vdW-DF2 gives Np2KTe6 [#71] (under biaxial strain of +1% in the (001) plane) (remark: doubtful: the k-mesh, or the interpolation on it, may be too coarse) a magnetic moment of 0.70 μB/atom. r²SCAN gives V10SrO15 [#64] (uniaxially strained by +3% along [010]) (remark: doubtful) a magnetic moment of 0.20 μB/atom. HISS gives FeLa2LiO6 [#148] (uniaxially strained by +0.75% along [0001]) (remark: not the ground state) a magnetic moment of 0.30 μB/atom. r²SCAN predicts that Mn4PdPt [Amm2] (remark: doubtful: the run may have ended in a false, metastable or unconverged electronic or spin state) has a magnetic moment of 2.46 μB/atom. LDA predicts that VBr2Cl [#40] (lattice fixed to that of TiBr2Cl) has a magnetic moment of 0.39 μB/atom. PBEsol+SOC predicts that Ru5AgCo4 [#123] (remark: doubtful) has a magnetic moment of 0.32 μB/atom. r²SCAN gives Ni7Rh2 [#69] a magnetic moment of 0.83 μB/atom. PBEsol predicts that MnNi5 [P-62m] (-2.25% biaxial strain in the (0001) plane) has a magnetic moment of 0.89 μB/atom. r²SCAN+rVV10 predicts that Ru3Fe [#139] (remark: not the ground state) has a magnetic moment of 0.53 μB/atom. PBEsol predicts that MnCo4Te6 [R-3] (remark: not the ground state) has a magnetic moment of 0.30 μB/atom. HSE06 predicts that Ni2Ba3O6 [#139] has a magnetic moment of 0.18 μB/atom. vdW-DF2 gives PtNi [#10] (uniaxially strained by +1% along [001]) a magnetic moment of 0.45 μB/atom. In experiments on unstrained Ni0.5Pt0.5 (alloy, Fm-3m), the saturation moment per atom is 0.22 μB (average moment per atom).